First-principles data

altaite (lead monotelluride)
functional: GW (G0W0 from PBEsol)
computed minimum direct energy gap: 0.973 eV
lab value: smallest direct gap = 0.32 eV (rocksalt, 300 K)

ordered Ga0.75Al0.25N (P-43m, cubic), -0.5% uniaxial strain along [111]
functional: optB88-vdW
computed minimum direct energy gap: 2.392 eV
lab value: Ga0.75Al0.25N (alloy, P63mc): band gap = 3.95 eV (film, 106 nm, 300 K, spectroscopic ellipsometry)

ordered Hf0.25Zr0.75O2 (P-4m2, tetragonal), -4.5% biaxial strain in the (001) plane
functional: HSE06@PBE
computed minimum direct energy gap: 6.401 eV

ordered Hf0.25Ti0.25Zr0.5O2 (P-42m, tetragonal), +3% uniaxial strain along [001]
functional: GW (G0W0 from PBE)
computed minimum direct energy gap: 4.954 eV

lutetium oxyselenide (P-3m1, trigonal)
functional: r2SCAN+rVV10
computed minimum direct energy gap: 2.619 eV

tetragonal strontium hafnium oxide
functional: r2SCAN+rVV10
computed minimum direct energy gap: 4.635 eV
lab value: SrHfO3 (Pnma): band gap = 6.1 eV (film, spectroscopic ellipsometry)

RbLiCd2Cl6 (P4/mmm), at 3 GPa
functional: hybrid DFT (HSE06)
computed minimum direct energy gap: 4.316 eV

dirubidium trisulfide (Cmc21, orthorhombic), -0.5% biaxial strain in the (100) plane
functional: HSE06@PBE
computed minimum direct energy gap: 2.370 eV

Mg2CdZnS4 (Cm)
functional: r2SCANh
computed minimum direct energy gap: 3.387 eV

ordered Ge1.5Si1.5N4 (P-6, hexagonal)
functional: hybrid DFT (HSE06)
computed minimum direct energy gap: 4.677 eV

ordered SrZr0.25Ti0.75O3 (Pmmm, orthorhombic), +0.5% biaxial strain in the (010) plane
functional: DFT (r2SCAN)
computed minimum direct energy gap: 2.525 eV

hafnium(IV) selenide (P21/c, monoclinic), +1% biaxial strain in the (100) plane
functional: HSE06@PBE
computed minimum direct energy gap: 1.770 eV
lab value: unstrained HfSe2 (1T, P-3m1): smallest direct gap = 2.02 eV (reflectivity)

GeSi3O8 (C2), -0.5% uniaxial strain along [010]
functional: optB88-vdW
computed minimum direct energy gap: 4.770 eV

Al1 Ga1 O6 Zn3 (R3m, rhombohedral)
functional: DFT (PBE)
computed minimum direct energy gap: 1.514 eV

YLaSiGeO7 (P1), +3.6% biaxial strain in the (010) plane
functional: DFT (PBE)
computed minimum direct energy gap: 4.301 eV

As2 Ga1 In2 P1 (Cm, monoclinic), +1% biaxial strain in the (001) plane
functional: DFT (PBE)
computed minimum direct energy gap: 0.161 eV